Calculated properties

Crystal; Space group; Case; Method; Result; lab value
Pd6AlIn; Fm-3m; 1 + 1 superlattice; PET-OMat-S (machine-learned potential); bulk modulus B 144 GPa; -
layered hexagonal MgMoN2; -; -; r2SCAN-L; V/N 10 Å3/atom; volume 9.68 Å³/atom (298 K, diffraction)
zincblende GaN; -; -; DFT-PBEsol; "shear modulus (VRH average) 106.9 GPa; Young's modulus (Voigt–Reuss–Hill average) 269.7 GPa; C11 271.2 GPa; C12 146.9 GPa; C44 153.8 GPa; ν (Hill average) 0.261"; "C11 285 GPa (4.7 K, picosecond acoustics); GaN (F-43m): Young's modulus 293 GPa (film, Berkovich nanoindentation), C12 149 GPa (film, 515 nm, 295 K, surface Brillouin scattering), C44 157.7 GPa (film, 515 nm, 295 K, surface Brillouin scattering); GaN (wurtzite, P63mc): shear modulus 121 GPa (single crystal, indentation), Poisson's ratio 0.23"
Sb2SSe2; -; freestanding sheet, two layers, turned 180°, Se over Se; r2SCAN+D4; valence band maximum below the vacuum level 5.4 eV; -
LaCoBi2; P4/nmm; -; EV93; net magnetization 0.3 μB/atom; -
Ti3Ag3Pt2; R-3m; 1 + 1 superlattice; DFT-PBEsol; enthalpy of formation -0.2 eV per atom; -
Sr6SnSiO2; P4/mmm; 1 + 1 superlattice; DFT-PBEsol; enthalpy of formation -1.5 eV per atom; -
GdZn2Ge2; I4/mmm; -; MACE-MPA-0 (machine-learned potential); enthalpy of formation -0.4 eV per atom; -